Simulation summary

## CuScSn2O6 (R3, No. 146)
LDA+U results
effective mass of electrons: 0.28 mₑ

## Li6O2ClBr (P4/mmm, No. 123), (001) in-plane biaxial strain of +2%
r²SCAN results
remark: without LO-TO splitting
ω_max(Γ): 595 1/cm

## silicon (Ia-3, No. 206), under 3 GPa
EDIP (force field) results
lowest optical phonon frequency at Γ (imaginary shown as negative): 87.91 1/cm

## Hg8S7Se (P3m1, No. 156)
Stillinger-Weber (force field) results
G_Hill: 23.43 GPa
E_VRH: 62.87 GPa
elastic stiffness coefficient c11: 99.32 GPa
elastic stiffness coefficient c12: 52.18 GPa
elastic stiffness coefficient c13: 47.18 GPa
elastic stiffness coefficient c33: 103.9 GPa

## HfTi3O8 (I4/mmm, No. 139)
DFT-LDA results
calculated minimum direct band gap: 1.219 eV

## TaNbMo2 (P2/m), +3.6% uniaxial strain along [100]
PET-MAD-S 1.6 (machine-learned potential) results
atomic volume: 17 Å3/atom

## LuCo3B2 (P6/mmm, No. 191)
GGA-PBEsol results
atomic volume: 10 Å3/atom
expt.: volume 10.77 Å³/atom (diffraction)

## YMn2Ge2C (P4/mmm, No. 123)
MACE-MPA-0 (machine-learned potential) results
G_Hill: 72.90 GPa
E_VRH: 187.1 GPa
elastic stiffness coefficient c11: 270.3 GPa
elastic stiffness coefficient c12: 97.89 GPa
elastic stiffness coefficient c13: 86.04 GPa
elastic stiffness coefficient c33: 220.6 GPa

## Zr3Sn3N8 (R-3m, No. 166)
GGA-PBEsol results
static dielectric constant ε_0: 25

## SrMnOsO4 (I4mm, No. 107)
GGA-PBEsol results
net magnetization: 0.7 μB/atom

## PdPtSi2 (Pmn2_1, No. 31), (001) in-plane biaxial strain of +2%
r²SCAN results
atomic volume: 15 Å3/atom

## InGaAlN3 (Cm), +1.2% biaxial strain in the (010) plane
PET-OMat-S (machine-learned potential) results
elastic strain energy: 3.785 meV/atom
average in-plane stress (σ_xx + σ_yy)/2 (tensile > 0): 3.858 GPa

## B2 MgAg (Pm-3m, No. 221), (111) in-plane biaxial strain of -1.5%
GGA-PBEsol results
atomic volume: 17 Å3/atom
expt.: unstrained MgAg (Pm-3m): volume 16.85 Å³/atom (diffraction)

## NaAlTe2 (I4/mcm), at 1 GPa
GGA-PBE results
effective mass of electrons: 0.29 mₑ

## Ti3W2VN6 (Amm2)
PET-OMat-S (machine-learned potential) results
remark: without LO-TO splitting
ω_max(Γ): 668 1/cm

## PdAu (R-3m, No. 166), ε_biax = +1% in the (0001) plane, all other strains zero
SCAN results
DOS within ~0.2 eV of E_F: 0.614 states/eV per atom
average Fermi velocity: 5.257 10⁵ m/s